Calculations on Fe3Br5F2 (P2/m) with r²SCAN+U+rVV10 yield a largest atomic moment of 3.95 μB, a magnetisation of 0.00 T and a lead of parallel spins over the best other order of -20 meV per magnetic atom.
With r2SCAN, we obtain for FeAu(CN)2 (R3m) a largest atomic moment of 2.85 μB, a magnetisation of 0.42 T, a size of the spin polarisation at Fermi level of 98 % and a lead of parallel spins over the best other order of 19 meV per magnetic atom.
Calculations on VH2P3O10 (P2_1/c, no. 14) with r²SCAN+U (remark: the magnetic order is undecided) yield a largest atomic moment of 1.54 μB and a magnetisation of 0.12 T.
With r²SCAN+U+rVV10, we obtain for KNiBr3 (Pnma, no. 62) a largest atomic moment of 1.64 μB, a magnetisation of 0.00 T and a lead of parallel spins over the best other order of -2 meV per magnetic atom.
With r²SCAN+U, we obtain for ZnNiF5 (C2/c, no. 15) a largest atomic moment of 0.96 μB, a magnetisation of 0.00 T and a lead of parallel spins over the best other order of -1 meV per magnetic atom.
Calculations on YTh2FeSb6 (C2, no. 5) with r2SCAN yield a largest atomic moment of 2.59 μB, a magnetisation of 0.00 T, a size of the spin polarisation at Fermi level of 0.0 % and a lead of parallel spins over the best other order of -80.9 meV per magnetic atom.
Calculations on Tb3Ni13B2 (P6/mmm, no. 191) with PBE (remark: 4f moments left out) yield a largest atomic moment of 0.31 μB, a magnetisation of 0.07 T, a size of the spin polarisation at Fermi level of 43 % and a lead of parallel spins over the best other order of 0.0 meV per magnetic atom.
Calculations on Mn2O3 (Fdd2, no. 43) with r²SCAN+U+rVV10 yield a largest atomic moment of 3.36 μB, a magnetisation of 1.87 T and a lead of parallel spins over the best other order of 11 meV per magnetic atom. In experiments on Mn2O3 (Pbca), the ordered moment is 4.2 μB (for Mn, 2 K, neutron powder diffraction).
With PBE, we obtain for CsMn4As3 (P4/mmm, no. 123) a largest atomic moment of 3.43 μB, a magnetisation of 0.00 T, a size of the spin polarisation at Fermi level of 0.0 % and a lead of parallel spins over the best other order of -106 meV per magnetic atom.
With r²SCAN+U, we obtain for CoO (Pm-3n, no. 223) a largest atomic moment of 2.48 μB, a magnetisation of 0.00 T and a lead of parallel spins over the best other order of -64 meV per magnetic atom. As measured, CoO (NaCl type, Fm-3m) has an ordered moment of 3.8 μB (for Co, extrapolated to 0 K).
Calculations on Ce2RhPt4Si3 (Ibam, no. 72) with r2SCAN yield a largest atomic moment of 0.87 μB, a magnetisation of 0.00 T, a size of the spin polarisation at Fermi level of 0.0 % and a lead of parallel spins over the best other order of -5 meV per magnetic atom.
With r2SCAN, we obtain for LuMnZrF9 (P3m1) a largest atomic moment of 4.19 μB, a magnetisation of 0.27 T and a lead of parallel spins over the best other order of 0.0 meV per magnetic atom.
With r²SCAN+U, we obtain for Co5F12 (P-1, no. 2) (remark: the magnetic order is undecided) a largest atomic moment of 3.09 μB, a magnetisation of 0.49 T, a size of the spin polarisation at Fermi level of 100 % and a lead of parallel spins over the best other order of -27 meV per magnetic atom.
With r²SCAN+U, we obtain for Rb2NiO3 (P-1, no. 2) a largest atomic moment of 1.93 μB, a magnetisation of 0.00 T and a lead of parallel spins over the best other order of -2 meV per magnetic atom.
With r2SCAN, we obtain for Fe5CoP3 (Ama2, no. 40) a largest atomic moment of 2.44 μB, a magnetisation of 1.01 T, a size of the spin polarisation at Fermi level of 50 % and a lead of parallel spins over the best other order of 27 meV per magnetic atom.
Calculations on KCoO2 (P4_12_12, no. 92) with r²SCAN+U yield a largest atomic moment of 2.70 μB, a magnetisation of 0.00 T and a lead of parallel spins over the best other order of -238.3 meV per magnetic atom.
With r2SCAN, we obtain for CeOsGe (P4/nmm, no. 129) a largest atomic moment of 0.75 μB, a magnetisation of 0.00 T, a size of the spin polarisation at Fermi level of 0.0 % and a lead of parallel spins over the best other order of -4 meV per magnetic atom.
With r2SCAN, we obtain for Ba6Cr2O9 (R32, no. 155) a largest atomic moment of 2.14 μB, a magnetisation of 0.00 T and a lead of parallel spins over the best other order of -216 meV per magnetic atom.
Calculations on Li4Fe3TiO8 (C2/m, no. 12) with r²SCAN+U yield a largest atomic moment of 3.96 μB, a magnetisation of 0.00 T and a lead of parallel spins over the best other order of -5 meV per magnetic atom.
Calculations on W6Co7 (R-3m) with r2SCAN yield a largest atomic moment of 1.87 μB, a magnetisation of 0.41 T, a size of the spin polarisation at Fermi level of 10 % and a lead of parallel spins over the best other order of -7 meV per magnetic atom.
Calculations on CsCoO2 (I-42d) with r²SCAN+rVV10 yield a largest atomic moment of 2.53 μB, a magnetisation of 0.00 T and a lead of parallel spins over the best other order of -256 meV per magnetic atom. Measurements on CsCoO2 (Cmce) find an ordered moment of 2.628 μB (for Co, 300 K, neutron powder diffraction).
With r²SCAN+rVV10, we obtain for MnCrO4 (Cmmm, no. 65) a largest atomic moment of 2.42 μB, a magnetisation of 0.00 T, a size of the spin polarisation at Fermi level of 0.0 % and a lead of parallel spins over the best other order of -15 meV per magnetic atom. Experiment gives Mn0.5Cr0.5O2 (alloy, orthorhombically distorted rutile, CaCl2 type, Pnnm) a saturation moment per atom of 0.107 μB.
With r²SCAN+U, we obtain for MnCl3 (Fddd, no. 70) a largest atomic moment of 3.74 μB, a magnetisation of 0.00 T and a lead of parallel spins over the best other order of -15 meV per magnetic atom.
Calculations on Li10Fe9O19 (C2/m) with r²SCAN+U yield a largest atomic moment of 3.95 μB, a magnetisation of 0.00 T and a lead of parallel spins over the best other order of -137 meV per magnetic atom.